Calculated properties

* AgLiClBr in P3m1: PBE+D4 volume 26.2 Å³ per atom
* Zr<sub>5</sub>CN<sub>4</sub> in R-3m: PBE (remark: doubtful: it includes the strain energy of another functional's geometry) formation energy -1.67 eV per atom
* As in Cmce, at 2 GPa: PBE+D3(BJ) lattice constant a 3.738 Å, lattice constant b 10.64 Å, lattice constant c 4.158 Å, density 6.021 g/cm³, mean distance to the nearest neighbour 2.482 Å, mean distance from the As site to its 3 nearest neighbours 2.497 Å; vs experiment: As (arsenolamprite, Cmce) at ambient pressure: density = 5.577 g/cm³ (calculated from X-ray cell); As (orthorhombic black-phosphorus type, Cmce): a = 3.64, b = 11.09, c = 4.46 Å (X-ray diffraction, on the paper's own axes)
* TiF<sub>3</sub> (titanium trifluoride), free-standing 2D crystal, -1% in-plane biaxial strain: WC calculated band gap 0.00 eV
* LuAlO3 in R3c, -0.8% biaxial strain in the (0001) plane: PBEsol lowest optical phonon at the zone centre (negative if imaginary) 108.2 cm⁻¹, mean electronic relative permittivity 4.170, long-wavelength refractive index (mean over directions) 2.042, birefringence (extraordinary less ordinary index) -0.037; vs experiment: unstrained LuAlO3 (Pnma): refractive index = 1.94 (298 K, Ce-activated)
* Ru<sub>3</sub>Pt in Pmm2: r2SCAN density of states within about 0.2 eV of the Fermi level 1.064 states/eV per atom, mean Fermi velocity 3.902 10⁵ m/s
* W2Mo2SSe7 in P3m1, -2.4% biaxial strain in the (0001) plane: PBE+D3(BJ) calculated band gap 0.62 eV
* Ca<sub>2</sub>ZnGe<sub>3</sub>H<sub>2</sub> in Pm, +1.6% biaxial strain in (100), no Poisson relaxation: PBE density of states within about 0.2 eV of the Fermi level 0.038 states/eV per atom, energy relative to the unstrained cell 3.810 meV/atom, mean in-plane stress, positive in tension 2.354 GPa
* Al<sub>2</sub>Se<sub>2</sub>ClBr in Pmm2, -1.2% equibiaxial strain in (001): GW (G0W0@PBE) calculated smallest direct gap 2.581 eV
* PtSn<sub>4</sub> in Ccce, -3.6% equibiaxial strain in (001): r2SCAN lattice constant a 6.236 Å, lattice constant b 11.11 Å, lattice constant c 6.591 Å, density 9.741 g/cm³, mean distance to the nearest neighbour 2.767 Å, shortest distance from Sn to its first shell of neighbours 2.767 Å; vs experiment: PtSn4 (Ccce): a = 6.426, b = 11.381, c = 6.397 Å (diffraction, on the paper's own axes)
* CaZn<sub>3</sub>O<sub>4</sub> in Amm2: r2SCAN energy relative to the I-42m order 46.83 meV/atom
* Zn<sub>2</sub>Al<sub>2</sub>S<sub>5</sub> in P-3m1: PBE+D3(BJ) density 3.740 g/cm³, mean distance to the nearest neighbour 2.415 Å, lattice constant a 3.500 Å, lattice constant c 14.44 Å, mean distance from the Al site to its 3 nearest neighbours 2.307 Å
* GeSi3C4 in P3m1, -1.5% biaxial strain in the (0001) plane: PBEsol lowest optical phonon at the zone centre (negative if imaginary) 145.9 cm⁻¹, mean electronic relative permittivity 7.306
* MnPtCoNi<sub>5</sub> in Pmmm: r2SCAN density of states within about 0.2 eV of the Fermi level 0.808 states/eV per atom, spin polarisation near the Fermi level -63.10 %, largest spin moment on one atom 3.604 μB
* Al<sub>2</sub>PAs in R3m, under uniaxial strain of -1% in the [1-100] direction: PBEsol lattice constant a 3.915 Å, lattice constant c 19.35 Å, density 3.079 g/cm³, mean distance to the nearest neighbour 2.388 Å, shortest distance from P to its first shell of neighbours 2.370 Å, longest distance from P to its first shell of neighbours 2.393 Å
* HfSiO<sub>4</sub> (hafnium silicate) in Cmmm, under uniaxial strain of +0.75% in the [001] direction: PBE lattice constant a 6.348 Å, lattice constant b 6.559 Å, lattice constant c 2.994 Å, density 7.210 g/cm³, mean distance to the nearest neighbour 1.863 Å, shortest distance from Hf to its first shell of neighbours 2.048 Å; vs experiment: unstrained HfSiO4 (zircon type (hafnon), I41/amd): density = 6.95 g/cm³ (synthetic)